First-principles data

Crystal & Space group & System & Theory & Remark & Result & experiment \\
\hline
SrPd2Al3 & P6/mmm, #191 & - & PBEsol & without LO-TO splitting & highest optical phonon frequency at Γ 385 1/cm & - \\
Sr3CaPt4Ga2 & C2, #5 & - & r²SCAN & - & atomic volume 23.1 A^3/atom & - \\
Cu2ZnSnS4 & I-4 & -1.2% biaxial strain in the (001) plane & revPBE0 & - & calculated direct band gap 2.055 eV & - \\
Mn & R-3m & at 10 GPa & r²SCAN & - & ΔV/V0 -2.982 % & - \\
CsKSe & P4_2/mmc, #131 & - & PET-OMat-S (machine-learned potential) & - & compression modulus 14 GPa & - \\
NbP2 & C2/m, #12 & +3.6% uniaxial strain along [010], other dimensions held & r²SCAN+rVV10 & - & calculated band-gap energy 0.00 eV & - \\
Ca3Cu2Zn2P4 & P-3m1, #164 & -3% uniaxial strain along [0001] & PET-MAD-S 1.6 (machine-learned potential) & - & atomic volume 18.3 A^3/atom & unstrained Ca3Cu2Zn2P4 (P-3m1): volume = 18.71 Å³/atom (diffraction) \\
Y2Fe4SiGe3 & Amm2, #38 & - & PBEsol & - & density of states N(E) averaged over approximately EF ± 0.4 eV 0.949 states/eV per atom; Hill shear modulus 62.03 GPa; VRH Young's modulus 162.8 GPa; maximum zone-centre vibrational frequency of the computational cell 404.5 1/cm; largest atomic spin magnetic moment 0.434 μB; energy relative to the composition-weighted average of YFe2Ge2 and YFe2Si2 in their I4/mmm forms -0.941 meV atom⁻¹ & - \\
YPd2CuGa2 & P-3m1, #164 & - & r²SCAN-L & - & ΔHf -0.62 eV atom⁻¹ & - \\
ScAl2N3 & I-4m2, #119 & - & r²SCAN & - & electron effective mass m* 0.49 m₀ & - \\
Ba5TeSe4 & Immm & - & rev-vdW-DF2 & doubtful & electron effective mass m* 0.40 m₀ & - \\
NaBC & P6_3/mmc, #194 & -3% biaxial strain in the (0001) plane & r²SCANh & - & calculated direct band gap 1.518 eV & - \\
MgPtO3 & Cmcm & - & GAM & - & hole effective mass (harmonic mean over directions) 2.281 m₀ & - \\
CdSc2SeTe3 & P1, #1 & - & revM06 & - & calculated direct band gap 4.099 eV & - \\
TaCr2 & Fd-3m, #227 & +1.5% biaxial strain in the (111) plane & r²SCAN+SOC & - & density of states N(E) averaged over approximately EF ± 0.2 eV 0.884 states/eV per atom; E_strain 7.037 meV atom⁻¹; mean in-plane stress σ∥ (positive = tensile) 5.441 GPa & - \\
HfPtZn2 & Fm-3m, #225 & - & PBEsol & - & softest optical mode frequency at q = 0 (negative if unstable) 84.27 1/cm & - \\